Calculated properties

* rhombohedral Ni<sub>7</sub>(TeO<sub>3</sub>)<sub>6</sub>Cl<sub>2</sub> (R-3, rhombohedral): r2SCAN+U E<sub>f</sub> -1.21 eV atom⁻¹
* orthorhombic CaTi<sub>2</sub>O<sub>4</sub> (Cmcm, orthorhombic), (130) slab: DFT-r2SCAN E<sub>vac</sub> − E<sub>F</sub> 1.61 eV
* trigonal Te (P3<sub>1</sub>21, trigonal): r2SCAN+rVV10 net magnetization 0.00 Bohr magnetons per atom
* monoclinic Ag<sub>2</sub>HgSiSeS<sub>3</sub> (Cm, monoclinic): DFT-HSE06 volume 23.4 A^3/atom
* monoclinic GeVF<sub>5</sub> (C2/c, monoclinic): r2SCAN+U (remark: the magnetic order is undecided) net magnetization 0.29 Bohr magnetons per atom
* KCu2VS4 (Ama2), (010) surface: DFT-r2SCAN ionization potential (IP) 4.56 eV
* tetragonal In<sub>2</sub>GeTe (I-42d, tetragonal): DFT-r2SCAN E<sub>f</sub> -0.25 eV atom⁻¹
* orthorhombic CuAlTeSe (I2<sub>1</sub>2<sub>1</sub>2<sub>1</sub>, orthorhombic): DD-r2SCANH with spin-orbit coupling offset of the lowest direct gap above the band gap computed with DD-r²SCANH 0.00 eV
* orthorhombic Mn<sub>2</sub>Pd<sub>3</sub> (Cmmm, orthorhombic): DFT-r2SCAN site magnetic moment (max.) 4.14 Bohr magnetons, magnetisation μ<sub>0M</sub> 0.00 T, absolute DOS spin polarization at E<sub>F</sub> 0.00 %, lowest energy among non-FM spin configurations, referenced to FM -140 meV per magnetic atom; vs lab value: Mn0.80Pd1.20 (alloy, CuAuI type, P4/mmm): ordered moment = 4.2 μB (for Mn, 298 K, neutron diffraction)
* tetragonal Sc<sub>3</sub>Ir<sub>4</sub>Zn (P4/mmm, tetragonal): DFT-r2SCAN Fermi-level DOS projected onto iridium d orbitals 0.1956 per eV per Ir atom
* tetragonal Mg<sub>2</sub>VO<sub>4</sub> (I4<sub>1</sub>/amd, tetragonal): r2SCAN+U modulus of elasticity in shear 54 GPa, Young's modulus 146 GPa
* NaBiO2 (C2/c): DFT-r2SCAN volume 15.5 A^3/atom; vs lab value: volume = 15.60 Å³/atom (diffraction)
* Hf3NbCo8 (R3m): DFT-r2SCAN ρ 11.31 g/cm³, formation energy ΔE<sub>cp</sub> relative to the most competing phases 46 meV/atom, atomisation energy per atom 5.48 eV atom⁻¹, electronic density of states at the Fermi level N(E<sub>F</sub>) 0.66 per eV per atom
* Ti4Ni2O (Fd-3m): DFT-r2SCAN site magnetic moment (max.) 0.46 Bohr magnetons, magnetisation μ<sub>0M</sub> 0.40 T, absolute DOS spin polarization at E<sub>F</sub> 43 %, lowest energy among non-FM spin configurations, referenced to FM 7 meV per magnetic atom
* K2CoPt2S4 (C2/m), transition: Néel: HSE06 fit to orders mean-field Néel temperature T_N from HSE06 energy mapping 40 K, θ<sub>CW</sub> (HSE06, fit to magnetic configurations) -40 K, magnon bandwidth from HSE06 energy mapping 21 meV, magnon velocity from HSE06 energy mapping 16.9 km s⁻¹
* triclinic CuZnMo<sub>2</sub>O<sub>8</sub> (P1, triclinic): a test of r2SCAN+U's magnetic order (no splitting calculated) (remark: not an altermagnet) mean AM spin splitting at the HSE06 level 0.000 eV
* rhombohedral MgCN<sub>2</sub> (R-3m, rhombohedral): DD-r2SCANH offset of the lowest direct gap above the band gap computed with DD-r²SCANH 0.70 eV
* monoclinic AgCdAlTe<sub>3</sub> (Cm, monoclinic): derived from DFT (r2SCAN) starting DFT (r2SCAN) gap for G0W0 0.95 eV
* orthorhombic Th<sub>2</sub>Al<sub>2</sub>C<sub>3</sub> (Pnnm, orthorhombic), (031) slab: DFT-r2SCAN E<sub>surf</sub> 1.21 J m⁻²
* orthorhombic Mg<sub>2</sub>GeSiN<sub>4</sub> (Pmn2<sub>1</sub>, orthorhombic): DFT-HSE06 theoretical smallest valence-to-conduction band separation at the same k-point 4.00 eV
* bilayer ruthenate Ca<sub>3</sub>Ru<sub>2</sub>O<sub>7</sub>: PBEsol+DMFT at 600 K, paramagnetic DMFT mass enhancement 3.51, electronic specific heat coefficient γ per formula unit from dynamical mean-field theory 116.2 mJ/(mol K²), max. local √⟨m_z²⟩ (DMFT) 1.96 Bohr magnetons, largest PM-state long-lived site magnetic moment along one axis calculated with DMFT 1.46 Bohr magnetons, paramagnetic DMFT band gap 0.0 eV
* Ti2CrRh (Fm-3m): DFT-r2SCAN E<sub>f</sub> -0.41 eV atom⁻¹
* monoclinic Cr<sub>3</sub>Te<sub>2</sub>S<sub>2</sub> (C2/m, monoclinic): DFT-r2SCAN ρ 5.23 g/cm³, formation energy ΔE<sub>cp</sub> relative to the most competing phases 14 meV/atom, atomisation energy per atom 3.71 eV atom⁻¹, electronic density of states at the Fermi level N(E<sub>F</sub>) 0.31 per eV per atom
* hexagonal Sr<sub>3</sub>CrN<sub>3</sub> (P6<sub>3</sub>/m, hexagonal): PBEsol+DMFT at 600 K magnetic-ion PDOS normalized to the total DOS at the poorer DMFT gap edge (0 when the gap is absent or determined by a wide band) 0.00 %
* orthorhombic RaSiN<sub>2</sub> (Cmce, orthorhombic): DFT-r2SCAN E<sub>f</sub> -1.26 eV atom⁻¹
* tetragonal TiSn<sub>2</sub>O<sub>6</sub> (P4<sub>2</sub>/mnm, tetragonal): AFQMC on the volume (with the RPA's size correction) bulk modulus K calculated with AFQMC 221.7 GPa, AFQMC equilibrium volume 11.44 A^3/atom, ΔV/V (AFQMC − DFT) -0.8 %
* pyrite-type ZnSe2 (Pa-3): r2SCAN+rVV10 E<sub>f</sub> -0.45 eV atom⁻¹
* cubic Dy<sub>4</sub>NiAl (F-43m, cubic): DFT-r2SCAN modulus of elasticity in shear 30 GPa, Young's modulus 77 GPa
* orthorhombic Y<sub>2</sub>Rh<sub>3</sub>Al<sub>9</sub> (Cmcm, orthorhombic): DFT-r2SCAN E<sub>f</sub> -0.89 eV atom⁻¹
* Sc2CuSi2 (C2/m), (10-1) surface: DFT-r2SCAN E<sub>surf</sub> 1.58 J m⁻²
* monoclinic Zn<sub>3</sub>Te<sub>2</sub>S (Cc, monoclinic): DFT-HSE06 theoretical smallest valence-to-conduction band separation at the same k-point 2.34 eV
* RbZn4As3 (P4/mmm): DFT-r2SCAN theoretical smallest valence-to-conduction band separation at the same k-point 0.30 eV; vs lab value: band gap = 0.58 eV (polycrystal, Arrhenius fit of intrinsic resistivity above 595 K)